First-principles data

With DFT (r2SCAN), we obtain for Hf2Ti3SiAs2 (space group Cmcm) a volume per atom of 16.6 Å3/atom. With DFT (r2SCAN), we obtain for perovskite MnVO3 a volume per atom of 10.8 Å3/atom. With DFT (r2SCAN), we obtain for Ca6MgHg2 (space group #189) a volume per atom of 33.3 Å3/atom. With DFT (r2SCAN), we obtain for SrNiSn (space group P21/c) a volume per atom of 24.9 Å3/atom. With DFT (r2SCAN), we obtain for Ba2Mn3AsP3 (space group #44) a volume per atom of 22.6 Å3/atom. Calculations on MnO(OH) (space group #33) with r²SCAN+U+rVV10 yield a volume per atom of 9.2 Å3/atom. Experiment gives MnO(OH) (Pnma) a volume of 8.72 Å³/atom (diffraction). Calculations on RbNa2ScF6 (space group #7) with DFT (r2SCAN) yield a volume per atom of 14.6 Å3/atom. With r²SCANh, we obtain for Cs2TeI6 (space group Fm-3m) a volume per atom of 46.5 Å3/atom.